DFT results

cubic ZnSc2S4 in Fd-3m, geometry optimized with r2SCAN by B3LYP -> calculated least direct gap 1.94 eV [experimental value: band gap = 2.07 eV (powder, diffuse reflectance)]